Calculated properties

| compound | space group | system | theory | remark | volume [Å³/atom] | measured |
|---|---|---|---|---|---|---|
| ScSb3Se3Te3 | R3m | - | PET-OMat-S+D3(BJ) (machine-learned potential) | - | 28 | - |
| CsCl-type TlI | Pm-3m | - | MACE-MPA-0 (machine-learned potential) | - | 40 | volume 36.99 Å³/atom (diffraction) |
| Pt2Al3 | P-3m1 | P = 4 GPa | PET-OMat-S (machine-learned potential) | - | 16 | - |
| CuFeV2O7 | C2 | - | PBEsol | - | 12 | - |
| Sr2GaSbO6 | Fm-3m | - | RPBE | - | 13 | - |
| Pb3CdSSe3 | R3m | (0001) in-plane biaxial strain of +1% | PBE | - | 28 | - |
| ordered Hf0.75Zr0.25O2 | Amm2 | under uniaxial strain of +2% in the [001] direction | r2SCAN | - | 11 | - |
| ordered Sr0.5Ca0.5TiO3 | Pmm2 | - | rigid-ion Morse (force field) | doubtful | 12 | - |
| Fe2Co5Ni | P4/mmm | - | PET-OMat-S (machine-learned potential) | - | 11 | - |
| LiSbS2 | Pmmm | P = 2 GPa | PET-OMat-S (machine-learned potential) | - | 22 | - |
| ZrOS | I-4m2 | - | PBEsol | - | 19 | ZrOS (P213): volume 15.40 Å³/atom (diffraction) |
| Ga2Al2NAs3 | R3m | - | PET-MAD-S 1.6 (machine-learned potential) | - | 20 | - |